Computed values

We ran PET-OMat-S+D3(BJ) (machine-learned potential) on Ga2SbAs in P3m1 (P3m1 order with 25% unlike pairs) and found that its volume per atom is 25.9 Å³ per atom.

We ran DFT (PBEsol) on Föppl-structure lithium peroxide (-0.5% uniaxial strain along [11-20]) (remark: doubtful) and found that its harmonic mean of the directional hole effective masses is 2.642 m₀.

When WSi2 (tungsten disilicide) in P4/mmm, tetragonal is calculated with RPBE, the density of states within about 0.2 eV of the Fermi energy is 0.582 states/eV per atom.

When In2GaSb3 in Imm2, orthorhombic (+1.2% uniaxial strain along [100]) is calculated with DFT (PBEsol), the volume per atom is 32.7 Å³ per atom.

We ran DFT (PBE) on a 2D sheet of PbHfNP (+3% biaxial strain in its plane) and found that its average nearest-neighbor distance is 2.429 angstrom, its thickness d from the bottommost to the topmost atom is 4.117 angstrom, its shortest P–X distance (X in the first shell) is 2.700 angstrom and its longest P bond length in the first coordination shell is 2.859 angstrom.

When SnSiO4 in Cmmm, orthorhombic (Pm order with 67% unlike pairs) is calculated with DFT (PBEsol), the density is 5.871 g/cc and the average nearest-neighbor distance is 1.838 angstrom.

We ran PBE0 on MoSeTe in P3m1, trigonal (P3m1 order with 7% unlike pairs) and found that its calculated band-gap energy is 1.54 eV.

We ran PET-OMAD-S (machine-learned potential) on YSc2Ga3N6 in P3m1, trigonal and found that its wavenumber of the lowest-lying optical phonon at the Brillouin zone centre (negative if imaginary) is -92.90 cm^-1.

We ran PW91 on Sn2GeSi in C2/m (+4.5% biaxial strain in the (100) plane, other dimensions held) and found that its calculated band-gap energy is 0.00 eV.

We ran rev-vdW-DF2 on MgO (magnesia) in P4/mmm, tetragonal and found that its volume per atom is 16.1 Å³ per atom. As measured, MgO (Fm-3m) has a volume of 9.35 Å³/atom (300 K, diffraction).

When Li2CuBi in Fm-3m, cubic (at 12 GPa) is calculated with DFT (PBEsol), the wavenumber of the lowest-lying optical phonon at the Brillouin zone centre (negative if imaginary) is 99.77 cm^-1.

When orthorhombic zinc tin nitride in Pna2_1, orthorhombic is calculated with r2SCAN meta-GGA, the volume per atom is 13.5 Å³ per atom.